Computed values

- Pt2Mo-type Ni2V (space group Immm, no. 71), uniaxial ε_[100] = +2%, ε⊥ = 0: r2SCAN (remark: without LO-TO splitting) top optical phonon 269 cm⁻¹
- Mo2Se3Te (space group P3m1), -1% uniaxial strain along [11-20]: LDA volume 20.4 Å³ per atom
- tantalum disulphide (TaS2), sheet, in-plane strain: -0.8%, biaxial: CHGNet 0.3.0 (machine-learned potential) energy relative to the unstrained cell 1.261 meV/atom, mean in-plane stress, positive in tension -0.748 N/m
- K3SbTe4 (space group I-43m, no. 217): PBEsol lowest optical phonon at the zone centre (negative if imaginary) 28.91 cm⁻¹
- zirconium(III) chloride (ZrCl3) (space group P6_3/mcm, no. 193), (10-10)-plane biaxial strain: -3.6%, cell clamped out of plane: LDA (remark: doubtful: the average over energy may be far from the value at the Fermi level itself, and can even change the other way) density of states within about 0.2 eV of the Fermi level 0.329 states/eV per atom
- ordered Zr0.2Ti0.8N (space group I4/m, no. 87): GFN1-xTB (tight binding) lowest optical phonon at the zone centre (negative if imaginary) 183.2 cm⁻¹
- trinickel tellurate (Ni3TeO6) (space group R3, no. 146): PET-OMat-S (machine-learned potential) (remark: not the ground state) volume 10.7 Å³ per atom [experimental value: volume = 10.34 Å³/atom (diffraction)]
- BiK2O6Sb (space group R3, no. 146), (10-10)-plane biaxial strain: -4.5%, cell clamped out of plane: MACE-MPA-0 (machine-learned potential) energy relative to the unstrained cell 32.70 meV/atom, mean in-plane stress, positive in tension -7.695 GPa
- Li4Mn3Nb3O16Te2 (space group Cm, no. 8), ε_[010] = +2.4%, uniaxial: r2SCAN (remark: not the ground state) longest distance from Mn to its first shell of neighbours 2.267 Å, mean transverse strain -0.698 %
- Heusler Fe2SiV, in the MnFe2Si lattice: SCAN density of states within about 0.2 eV of the Fermi level 0.765 states/eV per atom, mean Fermi velocity 1.694 10⁵ m/s, spin polarisation near the Fermi level 88.23 %, largest spin moment on one atom 0.634 μB
- ordered WS0.75SeTe0.25 (space group P3m1, no. 156), under 1 GPa: r2SCAN+D3(BJ) volume 19.7 Å³ per atom
- BiSbSe2Te, sheet: PBEsol ionization potential 5.60 eV